{"formula": "In2GaN3", "sg": "P3m1", "xc": "r²SCAN", "calculated direct band gap [eV]": 0.357}
{"formula": "aluminum nitride (AlN)", "case": "-0.5% biaxial strain in the (0001) plane", "experimental value": "unstrained AlN (2H, P63mc): band gap = 6.2 eV (300 K)", "xc": "GW (G0W0@PBE)", "calculated direct band gap [eV]": 5.612}
{"formula": "zirconium dioxide (ZrO2)", "sg": "P3_121, #152", "experimental value": "ZrO2 (monoclinic, P21/c): smallest direct gap = 5.3 eV (electron energy loss spectroscopy)", "xc": "HSE06", "calculated direct band gap [eV]": 6.149}
{"formula": "MgSnO2", "sg": "P2_1/m, #11", "case": "+3.6% shear strain between [001] and [010]", "xc": "PBE+D3(BJ)", "calculated direct band gap [eV]": 2.280}